crystal & symmetry & system & theory & remark & result & observed \\
\hline
orthorhombic KLaO$_6$Zr$_2$ & Amm2, #38 & - & SevenNet-l3i5 (machine-learned potential) & without LO-TO splitting & highest-frequency Γ mode without LO–TO splitting 723 cm^-1 & - \\
hexagonal AsBrNi$_2$ & P$\bar{6}$m2, #187 & at 15 GPa & PBEsol & - & atomic volume 13.9 Å³ per atom & - \\
Al8As7Sb & Pm & +1.2% uniaxial strain along [010] & r²SCAN & - & effective mass of electrons 0.31 m₀ & - \\
GaIn$_5$Se$_6$ & - & freestanding sheet, +3% biaxial strain in its plane & HSE06 & - & CBM depth below vacuum 4.29 eV & - \\
trigonal GeSi & P3m1, #156 & - & PBE & without LO-TO splitting & highest-frequency Γ mode without LO–TO splitting 469 cm^-1 & Si0.5Ge0.5 (diamond-type random alloy, Fd-3m): highest zone-centre phonon 490 cm⁻¹ (film, 300 K, Raman scattering) \\
trigonal BaGe$_2$MgO$_8$Sr$_2$ & P$\bar{3}$m1, #164 & - & HSE06@PBE & - & calculated VBM–CBM gap 5.47 eV & - \\
monoclinic O$_4$SiSn & C2, #5 & -2% biaxial strain in the (001) plane & PBE & - & atomic volume 18.2 Å³ per atom & - \\
SrSi2 & Pnma & - & PBEsol & - & atomic volume 24.6 Å³ per atom & SrSi2 (P4132): volume 23.26 Å³/atom (diffraction) \\
HfZrO3Te & - & sheet, +2% uniaxial strain along a shortest lattice vector & PBEsol & doubtful & ionization potential 5.13 eV & - \\
ZrTiNbN3 & Imm2 & -0.8% biaxial strain in the (001) plane & PBE & - & a-axis length 3.096 Å; b 4.397 Å; lattice parameter c 9.495 Å; ρ 7.040 g/cm³; mean distance to the closest neighbouring atom 2.172 Å; shortest center-to-vertex distance in the N coordination polyhedron 2.121 Å & - \\
rhombohedral NiO$_3$Y & R$\bar{3}$c, #167 & - & revPBE & - & atomic volume 10.8 Å³ per atom & - \\
monoclinic O$_6$Se$_2$TiZr$_3$ & Pm, #6 & at 3 GPa & r²SCAN & doubtful & direction-averaged hole mass m$_h$ (harmonic mean) 0.607 m₀ & - \\
24R-SZn & - & +1.5% biaxial strain in the (11-20) plane & Stillinger-Weber (force field) & - & atomic volume 20.0 Å³ per atom & unstrained SZn (16-layer polytype, P63mc): volume 19.78 Å³/atom (diffraction) \\
tetragonal BiFe$_2$GaPr & I4mm, #107 & - & LDA & 4f moments left out & DOS within ~0.2 eV of E$_F$ 1.114 states/eV per atom; spin polarization near E$_F$ -46.84 %; maximum local spin moment 0.807 μB & - \\
orthorhombic CSi$_3$Sn$_4$ & Pmm2, #25 & - & LDA & - & DOS within ~0.2 eV of E$_F$ 0.169 states/eV per atom & - \\
YAl3O6 & R3 & -2.4% uniaxial strain along [0001] & LDA & - & lowest ω$_{opt}$(Γ) (< 0 if imaginary) 162.7 cm^-1 & - \\
orthorhombic CuS$_2$Sb & Pnma, #62 & +1% uniaxial strain along [001] & HSE06 & - & calculated E$_g$^dir 1.911 eV & unstrained CuS2Sb (orthorhombic chalcostibite, Pnma): smallest direct gap 1.41 eV (powder, UV-VIS-NIR diffuse reflectance) \\
orthorhombic Mg$_2$O$_3$Zn & Immm, #71 & +1% biaxial strain in the (010) plane & PBE & - & atomic volume 9.9 Å³ per atom & - \\
rhombohedral BiKO$_2$ & R$\bar{3}$m, #166 & - & r²SCAN+SOC & - & effective mass of electrons 0.37 m₀ & - \\
trigonal Pt$_5$S$_7$Se$_3$ & P3m1, #156 & P3m1 order with 10% unlike pairs & r²SCAN+rVV10 & doubtful: it includes the strain energy of another functional's geometry & E − E(P3m1 order, 20% unlike pairs) -0.676 meV atom⁻¹ & - \\
TiSi2C2Sn & P3m1 & - & rev-vdW-DF2 & - & formation enthalpy 0.09 eV per atom & - \\
wurtzite AlN & P6$_3$mc, #186 & - & PBE & without LO-TO splitting & highest-frequency Γ mode without LO–TO splitting 705 cm^-1 & AlN (F-43m): highest zone-centre phonon 646 cm⁻¹ (film, infrared spectroscopic ellipsometry) \\
lime (CaO) & - & - & GW (G₀W₀@PBE) & - & calculated VBM–CBM gap 5.92 eV & band gap 7.0 eV \\
TaW2MoN4 & P-3m1 & -2.4% biaxial strain in the (0001) plane & MACE-MPA-0 (machine-learned potential) & - & total energy per atom referenced to zero strain 34.83 meV atom⁻¹; mean in-plane stress σ$_∥$ (positive = tensile) -24.30 GPa & - \\
orthorhombic Ge$_7$Pb & Pmm2, #25 & - & PBE & without LO-TO splitting & highest-frequency Γ mode without LO–TO splitting 261 cm^-1 & - \\
AlB7N8 & Fmm2 & at 0.5 GPa & GFN1-xTB (tight binding) & doubtful & effective mass of electrons 1.27 m₀ & - \\
LaBrCl2 & Pm & -1.5% uniaxial strain along [100] & PBEsol & - & a-axis length 7.388 Å; b 4.382 Å; lattice parameter c 7.578 Å; ρ 4.454 g/cm³; mean distance to the closest neighbouring atom 2.947 Å; shortest center-to-vertex distance in the La coordination polyhedron 2.885 Å & - \\
orthorhombic PdPt$_3$ & Cmmm, #65 & +0.5% uniaxial strain along [100] & AM05 & - & DOS within ~0.2 eV of E$_F$ 1.819 states/eV per atom & - \\
tetragonal GaN$_2$Y & P$\bar{4}$m2, #115 & - & PBE+D3(BJ) & - & static dielectric constant 13.5 & - \\
hcp Li & P6$_3$/mmc, #194 & - & PBE & - & lowest ω$_{opt}$(Γ) (< 0 if imaginary) 110.1 cm^-1 & - \\
LaYSc2O6 & P3m1 & - & PBEsol & - & effective mass of electrons 1.04 m₀ & - \\
BiSbSe3 & P2/m & - & SevenNet-0+D3(BJ) (machine-learned potential) & - & atomic volume 27.3 Å³ per atom & - \\